{"compound": "hafnia", "space_group": "P4₂/nmc", "method": "r²SCAN+rVV10", "energy of formation [eV per atom]": -3.8, "measured": "HfO2 (P21/c): formation enthalpy -1145 kJ/mol (298 K, Barin thermochemical tables)"}